Simulation summary

Formula	Symmetry	System	Functional	Remark	Result	measured
ZrVSe4	Pc	-1.2% biaxial strain in the (001) plane	PBEsol	-	distance from Se to its farthest first-shell neighbor 2.729 Å; strain along the (001) plane normal 1.156 %	-
monoclinic GeHf₅N₈	Pm, monoclinic	-	rev-vdW-DF2	doubtful: it includes the strain energy of another functional's geometry	formation energy from the elements -1.53 eV/atom	-
ZrTiO4	Pmmn	-	r2SCAN	-	me* 1.02 m0	-
alpha-quartz SiO₂	P3₂21, trigonal	-	MACE-MPA-0 (machine-learned potential)	-	volume 13.4 A^3/atom	volume = 12.57 Å³/atom (diffraction)
orthorhombic ZrP₂	Pnma, orthorhombic	+3% [010] uniaxial strain	PBE	-	electronic density of states near the Fermi level (within about 0.4 eV) 0.178 states/eV per atom; E_strained − E_unstrained 8.915 meV/atom; uniaxial stress σ (positive in tension) 5.510 GPa	-
InGaO3	R3c	-	PBE	-	mass density 6.730 g cm⁻³; ⟨dNN⟩ 1.998 Å; cell parameter a 5.323 Å; lattice parameter c 14.03 Å; mean bond length between the O site and its 4 nearest neighbours 2.129 Å	-
alpha-LiFeO2-type LiInO₂	-	-	LDA (VWN)	-	calculated band gap 1.92 eV	band gap = 4.0 eV (tetragonal, powder, UV-vis diffuse reflectance)
open-framework Si (Si24)	Cmcm, orthorhombic	+3% equibiaxial strain in (100)	PBEsol	-	cell parameter a 3.779 Å; b 11.01 Å; lattice parameter c 13.04 Å; mass density 2.063 g cm⁻³; ⟨dNN⟩ 2.372 Å; shortest Si nearest-neighbour distance 2.369 Å	Si (Cmcm): a = 3.818, b = 10.692, c = 12.637 Å (powder X-ray diffraction, on the paper's own axes); unstrained Si (Si24, Cmcm): density = 2.163 g/cm³
Pt3Cu5	P2/m	-	EAM (force field)	-	bulk modulus K 166 GPa	-
Ag2H2PCl	Pm	+1% biaxial strain in the (100) plane	PBE+D3(BJ)	-	volume 17.6 A^3/atom	-
hexagonal LaNi₂Si₃	P6/mmm, hexagonal	+2.4% equibiaxial strain in (0001)	PBE	-	electronic density of states near the Fermi level (within about 0.2 eV) 0.477 states/eV per atom	-
InAlNSb	Pm	+0.8% biaxial strain in the (001) plane	PBE+D3(BJ)	-	electronic density of states near the Fermi level (within about 0.2 eV) 0.283 states/eV per atom; E_strained − E_unstrained 1.143 meV/atom; average of the two in-plane principal stresses (tension taken as positive) 1.218 GPa	-